[DFT (r2SCAN)] TiCoSb (space group P4/nmm) (remark: without LO-TO splitting): highest phonon wavenumber at q = 0 (without LO–TO splitting) = 267 1/cm; vs lab value: TiCoSb (half-Heusler, F-43m): highest zone-centre phonon = 264 cm⁻¹ (300 K, Raman spectroscopy)